According to PET-OMat-S (machine-learned potential), alpha-Ti [P6_3/mmc] has a G_Hill of 60.30 GPa, an E_VRH of 152.5 GPa, a ΔE relative to P6/mmm of 4.65 meV per atom, a Poisson's ratio (Voigt–Reuss–Hill average) of 0.265, a polycrystalline longitudinal elastic wave velocity v_l of 6.407 km/s and a shear sound speed (polycrystalline) of 3.626 km/s. When Ti (P63/mmc) is measured, the shear modulus is 45 GPa (298 K, annealed), the Young's modulus is 116 GPa (ultrasonic pulse-echo), the Poisson's ratio is 0.34 (hcp), the longitudinal speed of sound is 6.07 km/s (298 K) and the transverse speed of sound is 3.12 km/s (at room temperature).
According to r2SCAN+D4, CuGaSiO4 [Cc] (+1% biaxial strain in the (001) plane) has a CBM effective mass of 1.06 m_0.
According to DFT (PBE), In3GaSb4 [P-43m] (remark: doubtful) has a frequency of the lowest Γ-point optical mode (negative values denote imaginary frequencies) of 39.09 cm^-1.
At the DFT (PBE) level, IrRhNiAl3 [P4mm] shows a density of states within about 0.2 eV of the Fermi energy of 0.440 states/eV per atom.
According to r2SCAN meta-GGA, Y3InN4 [R-3m] (-2.4% axial strain along [0001] at fixed cross-section) has a mean nearest-neighbour distance of 2.392 angstrom, a shortest center-to-vertex distance in the Y coordination polyhedron of 2.380 angstrom and a distance from Y to its farthest first-shell neighbor of 2.427 angstrom.
At the DFT (PBEsol) level, La2ZnTiO6 [R-3] shows a volume per atom of 12 Å³/atom. Experimentally, La2ZnTiO6 (P21/c) has a volume of 12.33 Å³/atom (diffraction).
At the DFT (PBEsol) level, V3CrO8 [Cmmm] shows an a-axis lattice constant of 6.369 angstrom, a unit-cell parameter b of 6.394 angstrom, a c of 5.632 angstrom, a ρ of 4.819 g/cc, a mean nearest-neighbour distance of 1.887 angstrom and a shortest center-to-vertex distance in the Cr coordination polyhedron of 1.913 angstrom.
According to optB88-vdW, TiFe6Ge6 [P6/mmm] has a net magnetic moment μ of 0.7 μB per atom.
According to HSEsol, TiSn2SiO8 [P3m1] (at 3 GPa) has a calculated minimum direct band gap of 5.077 eV.
According to DFT-LDA, CdSnBr4 [C2/m] has a CBM effective mass of 0.40 m_0.
According to DFT (PBE), TiCu [Pm-3m] (at the lattice parameters of ScCu) (remark: doubtful) has a density of states within about 0.2 eV of the Fermi energy of 0.836 states/eV per atom and a spin polarization P close to the Fermi level of 1.09 %.
At the DFT (PBEsol) level, Cs2Se3 [Cmc2_1] shows a volume per atom of 36 Å³/atom. In experiments on Cs2Se3 (Cmc21), the volume is 37.86 Å³/atom (diffraction).
According to r2SCAN meta-GGA, CoAgAl2 [P4/mmm] (magnetic ordering: ferromagnetic) has a volume per atom of 14 Å³/atom.
At the r2SCAN meta-GGA level, LiCrS2 [C2/m] (+0.5% [001] uniaxial strain) shows a largest local spin magnetic moment μ_spin of 2.871 Bohr magnetons. When unstrained LiCrS2 (P-3m1) is measured, the ordered moment is 2.26 μB (powder, for Cr, neutron diffraction).
According to RPBE, NiAg2In [P3m1] has a density of states within about 0.2 eV of the Fermi energy of 0.587 states/eV per atom, an average band velocity magnitude at E_F of 5.203 10⁵ m/s, a G_Hill of 22.94 GPa, an E_VRH of 62.75 GPa, an elastic constant C11 of 98.39 GPa and an elastic constant C12 of 67.86 GPa.
At the CHGNet 0.3.0 (machine-learned potential) level, alpha-Cr2O3 (+2.25% [11-20] uniaxial strain) shows a volume per atom of 10 Å³/atom. In experiments on unstrained Cr2O3 (R-3c), the volume is 9.65 Å³/atom (diffraction).
According to DFT (PBEsol), ordered Cd0.5Zn0.5O [P-4m2] ((100)-plane biaxial strain: -0.5%) has a strain-induced change in total energy of 0.412 meV per atom and a mean in-plane stress (negative in compression) of -0.888 GPa.
At the DFT (PBEsol) level, MgInAlO4 [Imma] (+2% axial strain along [001] at fixed cross-section) shows a mean nearest-neighbour distance of 1.992 angstrom, a shortest center-to-vertex distance in the Al coordination polyhedron of 1.942 angstrom and a distance from Al to its farthest first-shell neighbor of 1.993 angstrom.
At the HSE06@PBE level, ordered Ge0.1Si0.9 [Cm] (-2% [010] uniaxial strain) shows a calculated band gap of 1.0 eV.
At the DFT (PBE) level, ordered Sr0.5Ca0.5O [R-3m] shows a volume per atom of 16 Å³/atom.
At the DFT (PBE) level, KCo2In9 [P6/mmm] shows a frequency of the lowest Γ-point optical mode (negative values denote imaginary frequencies) of 28.26 cm^-1.
According to PET-OMat-S (machine-learned potential), ordered Sn1.5GeSi0.5N4 [Pm] ((001)-plane biaxial strain: -1%) has a volume per atom of 14 Å³/atom.
According to DFT-LDA, ordered Si0.125Ge0.875 [Pmm2] ((001)-plane biaxial strain: +1%) has a strain-induced change in total energy of 2.256 meV per atom and a mean in-plane stress (negative in compression) of 1.672 GPa.
At the DFT-LDA level, ZrSi5C4Ge2 [R3] shows a CBM effective mass of 0.67 m_0.
At the r2SCAN meta-GGA level, IrPtNi2Si4 [Pm] (-1% uniaxial strain along [001]) shows a volume per atom of 13 Å³/atom.
According to r2SCAN meta-GGA, PbZrO3 [I4/m] (on the lattice of PbTiO3) has a mean nearest-neighbour distance of 2.022 angstrom and an average Zr-site bond length (4 nearest neighbors) of 1.986 angstrom.
According to DFT (PBEsol), PbVO2Se [P4/mmm] (remark: doubtful) has a largest local spin magnetic moment μ_spin of 0.884 Bohr magnetons.
According to PET-OMat-S (machine-learned potential), ordered RbGeCl1.5I1.5 [Pmmm] has a ΔH_f of -1.1 eV atom⁻¹.
At the DFT-LDA level, simple cubic Si (under 5 GPa) shows a volume per atom of 15 Å³/atom. Experimentally, Si (Fd-3m) at ambient pressure has a volume of 20.02 Å³/atom (300 K, diffraction).
According to DFT (PBEsol), Y2CdSe4 [P3m1] (P3m1 order with 75% unlike pairs) has a ΔH_f of -1.2 eV atom⁻¹.
At the WC level, CuAlO2 [Pna2_1] ((010)-plane biaxial strain: +2%) shows a calculated band gap of 0.7 eV.
At the mBJ level, ordered MgS0.5Se0.5 [R-3m] ((11-20)-plane biaxial strain: -2.4%) shows a calculated band gap of 2.9 eV.